{"formula": "scandium indium aluminum nitride ScInAl₂N₄", "sg": "I4̄, No. 82", "case": "ε_[001] = +2.4%, uniaxial", "xc": "PBEsol", "energy relative to the unstrained cell [meV/atom]": 2.188, "uniaxial stress, positive in tension [GPa]": 2.473}
{"formula": "CuCl", "sg": "I41/amd", "case": "+2.4% uniaxial strain along [100], other dimensions held", "xc": "PET-MAD-S 1.6 (machine-learned potential)", "energy relative to the unstrained cell [meV/atom]": 1.207, "uniaxial stress, positive in tension [GPa]": 0.738}
{"formula": "indium gallium aluminum oxide In₂GaAlO₆", "sg": "R3, No. 146", "xc": "HSE06@PBE", "calculated smallest direct gap [eV]": 3.600}
{"formula": "ScF3", "sg": "R-3c", "xc": "PBE", "density [g/cm³]": 2.516, "mean distance to the nearest neighbour [Å]": 2.036, "lattice constant a [Å]": 5.750, "lattice constant c [Å]": 14.10, "mean distance from the Sc site to its 6 nearest neighbours [Å]": 2.036, "experimental value": "density = 2.62 g/cm³"}
{"formula": "H₆Na₃O₇P", "sg": "R3, No. 146", "xc": "PBE", "mean electron mass [m_e]": 0.48}
{"formula": "intermetallic NbCo", "sg": "Pm3̄m, No. 221", "xc": "PBE", "volume [Å³/atom]": 15}
{"formula": "ordered Mg₀.₂₅Zn₀.₇₅O", "sg": "P3m1, No. 156", "case": "ε_biax = -2.4% in the (0001) plane", "xc": "PBE", "remark": "doubtful", "mean electronic relative permittivity": 4.363, "long-wavelength refractive index (mean over directions)": 2.089}
{"formula": "barium zirconium titanium oxide Ba₃ZrTi₂O₉", "sg": "P4/mmm, No. 123", "case": "(001) biaxial strain, ε_∥ = -3.6%, ε_⊥ = 0", "xc": "PBEsol", "calculated band gap [eV]": 1.9}
{"formula": "intermetallic NiPt", "sg": "P3̄m1, No. 164", "xc": "SevenNet-l3i5 (machine-learned potential)", "energy of formation [eV/atom]": 0.1, "experimental value": "NiPt (P4/mmm): formation enthalpy = -19 kJ/mol (298 K, calorimetry)"}
{"formula": "yttrium zirconium oxide Y₂ZrO₅", "sg": "C2/c, No. 15", "case": "ε_biax = +0.75% in the (001) plane", "xc": "PBEsol", "volume [Å³/atom]": 14}
{"formula": "delta′-LiAl3", "sg": "Pm-3m", "case": "+2.25% shear strain between [001] and [110]", "xc": "PBE", "remark": "without LO-TO splitting", "top optical phonon [cm-1]": 375}
{"formula": "tungsten manganese oxide WMnO₄", "sg": "Cmmm, No. 65", "xc": "revPBE", "remark": "doubtful: it includes the strain energy of another functional's geometry", "energy of formation [eV/atom]": -1.7, "experimental value": "WMnO4 (P2/c): formation enthalpy = -1305 kJ/mol (powder, 298.15 K)"}
{"formula": "rutile GeO2", "sg": "P42/mnm", "case": "-0.5% biaxial strain in the (001) plane", "xc": "PET-MAD-S 1.6 (machine-learned potential)", "volume [Å³/atom]": 9, "experimental value": "unstrained GeO2 (P42/mnm): volume = 9.20 Å³/atom (diffraction)"}
{"formula": "strontium titanium ruthenium oxide Sr₃TiRu₂O₉", "sg": "Cmmm, No. 65", "case": "ε_[100] = +0.75%, uniaxial", "xc": "PBE", "lattice constant a [Å]": 5.627, "lattice constant b [Å]": 16.72, "lattice constant c [Å]": 3.957, "density [g/cm³]": 5.859, "mean distance to the nearest neighbour [Å]": 2.130, "shortest distance from Ru to its first shell of neighbours [Å]": 1.979}
{"formula": "scandium indium nitride Sc₂InN₃", "sg": "P3̄m1, No. 164", "xc": "r²SCAN", "remark": "doubtful: it includes the strain energy of another functional's geometry", "energy of formation [eV/atom]": -1.4}
{"formula": "Na6Te5O", "sg": "P31m", "xc": "PBE+D3(BJ)", "remark": "doubtful", "density of states within about 0.4 eV of the Fermi level [states/eV per atom]": 0.328}
{"formula": "calcium zinc fluoride Ca₃ZnF₈", "sg": "Cmmm, No. 65", "xc": "PBEsol", "mean electron mass [m_e]": 0.59}
{"formula": "intermetallic CuZr", "sg": "Cm, No. 8", "case": "ε_biax = -1.2% in the (100) plane", "xc": "EAM (force field)", "remark": "doubtful: it relaxed to a cell whose proportions differ from the given one's by over 8%", "energy relative to the unstrained cell [meV/atom]": 2.403, "mean in-plane stress, positive in tension [GPa]": -1.724}
{"formula": "NaCl-type lanthanum phosphide", "xc": "PBEsol", "energy of formation [eV/atom]": -1.6, "experimental value": "formation enthalpy = -72.2 kcal/mol (NaCl type)"}
{"formula": "Si2N2O", "sg": "Cmc21", "case": "+2% uniaxial strain along [100]", "xc": "LDA", "energy relative to the unstrained cell [meV/atom]": 3.932, "uniaxial stress, positive in tension [GPa]": 5.535}
{"formula": "N₂O₃Si₃", "sg": "Cmc2₁, No. 36", "xc": "LDA", "remark": "doubtful: it includes the strain energy of another functional's geometry", "energy of formation [eV/atom]": -2.1}
{"formula": "AgHgAsS3", "sg": "Cc", "case": "+1% biaxial strain in the (001) plane, other dimensions held", "xc": "PBE+D3", "hole mass (harmonic mean over directions) [m_e]": 1.246}
{"formula": "scandium yttrium gallium nitride ScYGaN₃", "sg": "C2/c, No. 15", "case": "at the lattice parameters of ScInGaN₃", "xc": "PBE", "mean distance to the nearest neighbour [Å]": 2.172, "mean distance from the Y site to its 6 nearest neighbours [Å]": 2.312}
{"formula": "CdHg₃Se₂Te₂", "sg": "Pm, No. 6", "case": "ε_biax = -3.6% in the (001) plane", "xc": "PBEsol", "energy relative to the unstrained cell [meV/atom]": 20.38, "mean in-plane stress, positive in tension [GPa]": -2.835}